Simulation summary

Sr2CuSi (R3m), (11-20) surface, 6.2 Å film / GGA-PBEsol / work function 2.9 eV
Hf4CN3 (P-3m1), (10-10) surface, 10.9 Å film / HSE06 hybrid DFT / work function 3.4 eV
MoNi<sub>2</sub>Zn (110) (P4/mmm), 5.6 Å thick / HSE06 hybrid DFT / work function 4.4 eV
Zr<sub>4</sub>GaSi, (101) film, ~8 Å thick, indexed on the ordered crystal's axes, outermost Ga replaced by Al / GGA-PBEsol / work function 3.6 eV
1T-PdSe<sub>2</sub>, sheet, 4-layer slab / r2SCAN+rVV10 / work function 5.3 eV; vs experiment: PdSe2 (puckered pentagonal layered, Pbca): work function 4.88 eV (film, 20 layers, Kelvin probe force microscopy)
tetragonal Ge2NdRh2 (I4/mmm, tetragonal), (100) slab, film thickness 4.1 Å / r2SCAN meta-GGA / work function 4.1 eV
HfTi3Mn2 (P4/mmm), (101) surface, 5.7 Å film / r2SCAN meta-GGA (remark: doubtful) / work function 3.7 eV
TaSn<sub>3</sub>S<sub>4</sub>Se<sub>4</sub> (Pm), sheet, 3-layer slab / HISS (remark: doubtful) / work function 5.5 eV
ScTiIr, (001) film, ~8 Å thick, indexed on the ordered crystal's axes, outermost Sc replaced by Y / r2SCAN meta-GGA (remark: doubtful) / work function 3.0 eV
Ca<sub>2</sub>LaCu<sub>4</sub>Ga<sub>2</sub> (001) (C2/m), 16.1 Å thick / r2SCAN meta-GGA / work function 2.7 eV
VIrCuGa (110) (F-43m), 6.3 Å thick / r2SCAN meta-GGA (remark: doubtful: the cells may be in different spin or electronic states, so their differences needn't come from the stated change) / work function 4.8 eV
Ca<sub>3</sub>Ag<sub>2</sub> (100) (P4/mbm), 12.0 Å thick / GGA-PBEsol / work function 3.0 eV
Sc4Zr (I4/m), (110) surface, 5.1 Å film / HISS / work function 2.9 eV
VRh (110) (P4/mmm), 3.8 Å thick / HISS / work function 4.6 eV
Zr<sub>4</sub>NiCu (100) (I422), 6.5 Å thick / r2SCAN meta-GGA / work function 3.1 eV
NbRhAu (110) (I4mm), 9.5 Å thick / r2SCAN meta-GGA / work function 4.8 eV
Ti<sub>2</sub>VGe<sub>2</sub> (100) (P4/mbm), 13.1 Å thick / BEEF-vdW / work function 4.2 eV
Fe<sub>2</sub>Co<sub>2</sub>Ni (11-20) (R3m), 7.4 Å thick / r2SCAN meta-GGA / work function 4.2 eV
Sc<sub>4</sub>Te<sub>4</sub>Se (110) (C2/m), 15.1 Å thick / r2SCAN meta-GGA / work function 3.7 eV
TiVGe (100) (Pnma), 6.6 Å thick / GGA-PBEsol (remark: doubtful: the cells may be in different spin or electronic states, so their differences needn't come from the stated change) / work function 3.2 eV
PdZrSb2 (P4/nmm), (100) surface, 4.2 Å film / GGA-PBEsol / work function 4.1 eV
Na<sub>2</sub>UO<sub>3</sub> (010) (C2/m), 15.3 Å thick / GGA-PBEsol (remark: doubtful) / work function 2.4 eV
TaAs (10-10) (P6<sub>3</sub>/mmc), 14.4 Å thick / HSE06 hybrid DFT / work function 4.4 eV
TiCo<sub>2</sub>Al<sub>2</sub>, (100) film, slab thickness of about 11 Å / HSE06 hybrid DFT (remark: doubtful) / work function 3.7 eV